Simulation summary

| compound | space group | system | method | remark | result | experiment |
|---|---|---|---|---|---|---|
| TlIr3Sb2Te6 | C2/m | - | r2SCAN meta-GGA | - | G-modulus 29 GPa; E 73 GPa | - |
| hexagonal Ca5V3O13 | P6_3/m | - | r2SCAN meta-GGA | - | ρ_calc 3.21 g/cm³; E_compound − E_competing phases 9 meV atom⁻¹; cohesive energy 5.94 eV atom⁻¹ | - |
| trigonal Rb2Mo3O9(SeO3) | P31c | (10-10) face | r2SCAN meta-GGA | - | specific surface energy 0.35 J m-2 | - |
| LiCuPo | F-43m | - | r2SCAN meta-GGA | - | net magnetization 0.00 Bohr magnetons per atom | - |
| rhombohedral OsSi7 (02-21) surface | R-3 | - | r2SCAN meta-GGA | - | work function φ 4.54 eV | - |
| rhombohedral GeAs2Te4 | R-3m | - | r2SCAN+D4 | - | net magnetization 0.00 Bohr magnetons per atom | - |
| monoclinic CsTl3Sn4S6 | P2_1 | - | r2SCAN+rVV10 | - | G-modulus 7 GPa; E 18 GPa | - |
| monoclinic La2GaGe2 (20-1) surface | C2/m | - | r2SCAN meta-GGA | - | work function φ 3.25 eV | - |
| orthorhombic Hf2BeB3 | Fmmm | - | r2SCAN meta-GGA | - | atomic volume 10.5 Å^3/atom | - |
| rhombohedral CaCuTiNbO6 | R3 | - | HSE06 hybrid DFT | - | computed band gap 2.41 eV | - |
| monoclinic Zn2BeTe3 | Cc | - | HSE06 hybrid DFT | - | net magnetization 0.00 Bohr magnetons per atom | - |
| tetragonal Cs3LiMgSe2I2 | I-4m2 | carriers: electrons, per-atom: 0.1 | DFT (PBEsol) | - | superconducting critical temperature Tc with 0.1 extra electrons per atom 1.1 K; superconducting transition temperature from anisotropic theory with 0.1 added electrons per atom 2.0 K; EPC constant λ for n-type doping of 0.1 electrons/atom 0.54; logarithmically averaged phonon energy ħω_log with 0.1 added electrons per atom 6.9 meV | - |
| monoclinic RbFe3Te3 (101) surface | P2_1/m | - | r2SCAN meta-GGA | - | work function φ 4.01 eV | - |
| In3O3(BO3) | P63/m | temperature: 300, carriers: electrons, doping: 19 | r2SCAN meta-GGA | - | AMSET-calculated n-type mobility at room temperature along the axis with the second-highest mobility 78 cm2/V·s; relative contribution of polar optical phonons to electron scattering in the pure crystal at room temperature 98 %; Fröhlich scattering rate for electrons in the pristine material at room temperature 74.5 per ps; μe (n = 10¹⁹ cm⁻³, 300 K, AMSET) 100 cm2/V·s; electron conductivity σn at room temperature (10¹⁹ electrons/cm³, AMSET) 159 S/cm; peak n-type thermoelectric power factor S²σ at room temperature along the most favorable axis, from AMSET 3.2 μW/(cm K²) | - |
| Ta2O3F3 | R-3m | - | r2SCAN meta-GGA | - | spin polarization of the current (negative for minority spin) 0.00 %; smallest principal value of the plasma frequency tensor 2.93 eV; maximum directional plasma frequency ωp,max 3.76 eV; electron mean free path–resistivity product λρ_0 19.8 10⁻¹⁶ Ω m²; (ρλ)_min (best transport axis) 17.9 10⁻¹⁶ Ω m²; ρ × λ (worst-case axis) 25.3 10⁻¹⁶ Ω m² | - |
| ZrTaB4 | P6/mmm | - | isotropic Eliashberg theory in r2SCAN | - | superconducting critical temperature Tc (isotropic Migdal–Eliashberg, r2SCAN) 0.5 K | - |
| cubic Ba3SrSc2Ta2O12 (310) surface | Pn-3m | - | r2SCAN meta-GGA | - | specific surface energy 1.44 J m-2 | - |
| SiTe2 | P-3m1 | - | vdW-DF-cx | - | E_form 0.03 eV atom⁻¹ | - |
| rhombohedral Ti3B2C2 | R-3m | - | r2SCAN meta-GGA | - | ρ_calc 4.74 g/cm³; E_compound − E_competing phases 10 meV atom⁻¹; cohesive energy 6.98 eV atom⁻¹; electronic density of states at the Fermi level N(EF) 0.13 per eV per atom | - |
| tetragonal La2NiH6 | I4/mmm | - | HSE06 hybrid DFT | - | atomic volume 10.4 Å^3/atom | - |
| tetragonal NaMg7V2O9F | P4/mmm | - | HSE06 hybrid DFT | - | computed smallest direct band-gap energy Eg,dir 3.49 eV | - |
| Mo3S3Br | R-3 | - | optB86b-vdW | - | E_form -0.75 eV atom⁻¹ | - |
| α-germanium telluride | R3m | carriers: holes | a model fitted to full electron-phonon transport (PBEsol, on bands fitted to HSE06's, with spin-orbit coupling) | not converged | maximum p-type power factor (direction-averaged, from a model fitted to full matrix elements) 58 μW/(cm K²) | - |
| rhombohedral MoO3 (molybdenum trioxide) | R-3c | - | r2SCAN meta-GGA | - | atomic volume 12.7 Å^3/atom | MoO3 (Pnma): volume 12.68 Å³/atom (293 K, diffraction) |